DFT (PBE) predicts that CuAu-ordered Ga0.5Al0.5N has a ρ_calc of 4.625 g/cc, a mean nearest-neighbor separation of 1.923 Å, an a-axis lattice constant of 3.168 Å, a unit cell dimension c of 4.462 Å and a mean N-site bond distance (CN = 4) of 1.938 Å. DFT-LDA gives HfZrS4 (P-3m1) an electron effective mass of 0.55 mₑ. DFT (PBEsol) gives Ta3VO10 (Amm2) (sheared by +3% between the [001] and [100] axes) a calculated direct gap Eg,dir of 1.997 eV. DFT (PBEsol) predicts that MnCoAsCl (P3m1) (at 4 GPa) has a magnetization M of 0.61 μB per atom. PBEsol0 predicts that ordered Sb2Se1.5Te1.5 (Pm) (uniaxial [100] strain of -2%) has a calculated direct gap Eg,dir of 1.528 eV. PBE+D3(BJ) predicts that W3MoS7Se (P3m1) (-1% biaxial strain in the (0001) plane) has a calculated bandgap energy of 0.63 eV. RPBE gives ordered TiCl1.5I1.5 (Pm) (remark: doubtful: it includes the strain energy of another functional's geometry) a heat of formation of -1.16 eV per atom. WC predicts that Y2GeSiO7 (Cm) (+2% biaxial strain in (001), no Poisson relaxation) (remark: doubtful) has an orientationally averaged effective hole mass (harmonic average) of 2.721 mₑ. DFT (PBEsol) gives Ba3B2P4 (P212121) a volume per atom of 28.2 Å³ per atom. DFT (PBEsol) predicts that ordered Mg0.5Cd0.5O (P3m1) (in the unit cell of MgZnO2) has an elastic modulus C11 of 198.8 GPa, an elastic modulus C12 of 198.2 GPa, an elastic modulus C13 of 208.0 GPa, an elastic modulus C33 of 217.5 GPa and an elastic modulus C44 of -10.97 GPa. r2SCAN meta-GGA gives AgPbSn (Fmmm) a volume per atom of 25.0 Å³ per atom. PBE+U gives EuCdO2 (P6322) an a-axis lattice constant of 6.421 Å and a unit cell dimension c of 12.56 Å. HSE06 hybrid DFT predicts that ZnSnO2 (P4mm) has a calculated bandgap energy of 2.23 eV. DFT (PBE) predicts that BScN2 (P-4m2) has an orientationally averaged effective hole mass (harmonic average) of 1.359 mₑ. DFT (PBE) predicts that Mn3CuZn4 (Im-3m) (-3% biaxial strain in the (111) plane) has an average DOS within approximately ±0.4 eV of the Fermi level of 0.521 states/eV per atom, a maximum spin magnetic moment on a single atom of 3.095 μ_B and a strain energy per atom of 24.02 meV atom⁻¹. DFT-LDA predicts that Cd2SSe (R3m) has an electron effective mass of 0.06 mₑ. DFT (PBEsol) predicts that PbSnNb2O6 (P4/mmm) (biaxially strained by +1.6% in the (100) plane) has an average DOS within approximately ±0.2 eV of the Fermi level of 0.423 states/eV per atom and a mean in-plane normal stress in the tension-positive convention of 5.801 GPa. PW91 gives W2SeO9 (P4/mmm) (at 4.5 GPa) (remark: doubtful) an average DOS within approximately ±0.4 eV of the Fermi level of 0.286 states/eV per atom. PBE+D3(BJ) predicts that ordered W0.5Mo0.5Se2 (P21/m) (uniaxial [100] strain of +2.4%) has a volume per atom of 20.5 Å³ per atom. DFT (PBE) gives Li2HfF6 (P-31m) a calculated bandgap energy of 7.73 eV. SCAN gives LiF2H (R-3m) (+1% biaxial strain in the (0001) plane) a volume per atom of 8.3 Å³ per atom. r2SCAN meta-GGA predicts that Au (Fm-3m) (biaxially strained by -1.5% in the (001) plane) has an average DOS within approximately ±0.2 eV of the Fermi level of 0.269 states/eV per atom, a mean Fermi velocity ⟨vF⟩ of 14.29 10⁵ m/s, a strain energy per atom of 1.801 meV atom⁻¹ and a mean in-plane normal stress in the tension-positive convention of -1.036 GPa. DFT (PBEsol) predicts that TiTaWN3 (Pm) (external pressure of 1.5 GPa) has an average DOS within approximately ±0.4 eV of the Fermi level of 0.209 states/eV per atom. DFT (PBE) predicts that Sc2In2YAlN6 (Cm) has a calculated bandgap energy of 1.67 eV. PBEsol0 gives ordered Ge0.5Si0.5CrTe3 (R3) a magnetization M of 0.60 μB per atom. GFN1-xTB (tight binding) gives rock salt AgCl an incompressibility of 63 GPa. In experiments on it, the bulk modulus is 44 GPa. RPBE predicts that ordered Ta0.5Nb0.5P (P3m1) (remark: doubtful: it includes the strain energy of another functional's geometry) has a heat of formation of -0.15 eV per atom. r2SCAN meta-GGA gives PtZnSeTe (P4/mmm) (-1.2% uniaxial strain along [110]) an a-axis lattice constant of 3.849 Å, a unit cell dimension c of 5.454 Å, a ρ_calc of 9.600 g/cc, a mean nearest-neighbor separation of 2.700 Å, a distance from zinc to the closest atom in its first coordination shell of 2.700 Å and a maximum first-shell Zn–neighbour separation r_max of 2.743 Å. DFT-LDA gives V2CN (P4/mmm) (remark: without LO-TO splitting) a highest phonon wavenumber at q = 0 (without LO–TO splitting) of 636 cm^-1. SCAN gives Sc3In2Al3N8 (Cm) (+2.25% biaxial strain in the (010) plane) an orientationally averaged effective hole mass (harmonic average) of 0.521 mₑ. SCAN predicts that CsFeMo2O8 (P-3m1) has a volume per atom of 18.6 Å³ per atom. DFT-LDA predicts that Mg2SbBr (R3m) (remark: without LO-TO splitting) has a highest phonon wavenumber at q = 0 (without LO–TO splitting) of 296 cm^-1.